PET-MAD-S 1.6 (machine-learned potential) run on monoclinic ordered Al2Te0.5S1.5Se (space group Cm) finished: volume = 27 Å³ per atom
HSE run on tetragonal BeCd4S5 (space group I-4) finished: volume = 23 Å³ per atom
GGA-PBEsol run on triclinic CsHg2TlTe3Se (space group P1) finished: volume = 38 Å³ per atom
GGA-PBEsol run on ZrNi2Si2 (space group I4/mmm) finished: volume = 13 Å³ per atom; vs experiment: volume 13.61 Å³/atom (diffraction)
r2SCAN+D4 run on trigonal MgLa3Al2 (space group P-3m1) finished: volume = 28 Å³ per atom
r²SCAN run on triclinic Co2Pd3Pt5Cu6 (space group P1) finished: volume = 13 Å³ per atom
GGA-PBEsol run on orthorhombic HfTi4W (space group Cmmm) finished: volume = 17 Å³ per atom
r²SCAN run on ScAgHfS4 (space group Imma) finished: volume = 22 Å³ per atom